First-principles data

Formula & Space group & System & Method & Remark & Result & experiment \\
\hline
rhombohedral Mg2TiSiO6 & R3 & - & DFT-r2SCAN & - & effective mass of electrons 2.43 m0 & - \\
orthorhombic MnFeCo2 & Imm2 & (001) biaxial strain, ε = +1.2% & MEAM (force field) & - & mean atomic volume 11.6 Å³/atom & - \\
WS2 & P63/mmc & - & DFT (LDA) & - & mh* (harmonic average over directions) 0.631 m0 & WS2 (single layer, P63/mmc): hole mass = 0.39 m_e (monolayer, film, 300 K, parabolic fit of ARPES bands) \\
tetragonal WReO6 & P4/mmm & (001) biaxial strain, ε = +0.75% & DFT-r2SCAN & - & average DOS within approximately ±0.2 eV of the Fermi level 0.172 states/eV per atom & - \\
cubic ordered Mg0.5Zn0.5In2O4 & F-43m & - & DFT-PBEsol & - & cell parameter a 8.944 Å; density 6.285 g/cm^3; ⟨dNN⟩ 2.070 Å & - \\
cubic niobium-tin (Nb3Sn) & Pm-3m & - & DFT-PBE & - & average DOS within approximately ±0.2 eV of the Fermi level 1.040 states/eV per atom & - \\
orthorhombic TaNbVN3 & Amm2 & - & DFT-r2SCAN & - & cell parameter a 2.814 Å; lattice constant b 2.897 Å; c-axis lattice parameter 14.92 Å; density 10.02 g/cm^3; ⟨dNN⟩ 2.159 Å & - \\
TiMoC & P3m1 & - & DFT-PBE & - & average DOS within approximately ±0.2 eV of the Fermi level 0.621 states/eV per atom; Fermi velocity averaged over the Fermi surface 2.053 10⁵ m/s & - \\
GeSb2Se2Te2 & Imm2 & - & DFT (LDA) & - & mean atomic volume 27.9 Å³/atom & - \\
cubic lead titanate & - & initial space group: Pm-3m & MACE-MPA-0+D3(BJ) (machine-learned potential) & - & total energy with respect to the P4mm structure 17.70 meV per atom & - \\
trigonal copper antimony disulfide (CuSbS2) & P3m1 & - & DFT-PBEsol & - & density 4.833 g/cm^3; ⟨dNN⟩ 2.345 Å; cell parameter a 3.720 Å; c-axis lattice parameter 7.153 Å; first-shell ⟨d⟩ at the S site 2.224 Å & CuSbS2 (chalcostibite, Pnma): density = 5.011 g/cm³ (calculated from X-ray cell) \\
cubic double perovskite strontium chromium rhenium oxide & - & (111) biaxial strain, ε = +3% & DFT-PBE & doubtful & cell parameter a 7.971 Å; density 6.694 g/cm^3; ⟨dNN⟩ 2.145 Å; shortest bond length from O to its first coordination sphere 1.989 Å; distance from O to its farthest first-shell neighbor 1.996 Å; strain perpendicular to the (111) plane -2.268 % & unstrained Sr2CrReO6 (Fm-3m): a = 7.815 Å (powder, X-ray diffraction) \\
tetragonal MnAuAl4 & I422 & - & SevenNet-0 (machine-learned potential) & doubtful: it relaxed to a cell whose proportions differ from the given one's by over 8% & E_form -0.27 eV atom⁻¹ & - \\
trigonal ordered Mg0.5Zn0.5O & P3m1 & -0.75% axial strain in the [0001] direction & PBE+D3 & - & calculated energy gap 1.78 eV & Mg0.5Zn0.5O (alloy): band gap = 4.5 eV (film) \\
hexagonal HfWN2 & P-6 & (0001) biaxial strain, ε = +1.6% & SevenNet-l3i5 (machine-learned potential) & - & mean atomic volume 12.0 Å³/atom & - \\
Al2Te3 & P-3m1 & +2.4% uniaxial strain along [11-20] & PBE+D3(BJ) & - & calculated energy gap 0.00 eV & unstrained Al2Te3 (hexagonal, P63mc): band gap = 2.3 eV \\